Calculated properties

According to vdW-DF, FeCo4Pt6Ni [Pmm2] has a magnetic moment of 1.08 μB/atom.
At the PBEsol level, CoIrV<sub>6</sub> [I4/mmm, No. 139] shows a magnetic moment of 0.10 μB/atom.
According to HSE06, Ni2GeO4 [Fd-3m] (-3% uniaxial strain along [110]) has a magnetic moment of 0.57 μB/atom.
Experimentally, Ni3Pt (Cu3Au type, Pm-3m) has a saturation moment per atom of 0.415 μB (0 K, ordered state). At the vdW-DF-cx level, L12 Ni<sub>3</sub>Pt (ferromagnetically ordered) shows a magnetic moment of 0.58 μB/atom.
At the PBEsol level, BaFeO<sub>6</sub>Rh [P312, No. 149] (under an applied pressure of 1.5 GPa) (remark: doubtful) shows a magnetic moment of 0.12 μB/atom.
At the SCAN level, γ′-AlCo<sub>3</sub> ((001) biaxial strain, ε = +1.5%) shows a magnetic moment of 1.13 μB/atom.
At the vdW-DF-C09 level, Pt4NiCu5 [P4/mmm] (on the lattice of Pt4AuCu5) shows a magnetic moment of 0.05 μB/atom.
At the LAK level, CrN<sub>3</sub>Ti<sub>2</sub> [I4/mmm, No. 139] (under biaxial strain of -2.25% in the (001) plane, other dimensions fixed) shows a magnetic moment of 0.33 μB/atom.
At the PBEsol level, AgCNi<sub>2</sub>Ru [P4/mmm, No. 123] (in the MgRuNi<sub>2</sub>C lattice) (remark: doubtful) shows a magnetic moment of 0.00 μB/atom.
According to r2SCAN+rVV10, W3FeS4 [P-1] has a magnetic moment of 0.50 μB/atom.
Experimentally, unstrained Fe5Co4Ni (alloy, Im-3m) has a saturation moment per atom of 2.126 μB (300 K, VSM saturation at room temperature). According to PBEsol, Fe5Co4Ni [P4/m] (+1.5% shear strain between [100] and [001]) has a magnetic moment of 2.11 μB/atom.
At the WC level, YTiF6 [Fm-3m] (+1% biaxial strain in the (110) plane) shows a magnetic moment of 0.12 μB/atom.